Calculated properties

When FrAgCuPo2 (I-4m2) is calculated with DFT (r2SCAN), the cell volume per atom is 33.9 Å3/atom.

Experiment gives MgZn2O3 (alloy, P63mc) a band gap of 3.99 eV (film, optical transmission). We ran DFT (PBEsol) on MgZn2O3 (I4/mmm) ((001)-plane biaxial strain: +0.8%) and found that its calculated bandgap is 1.49 eV.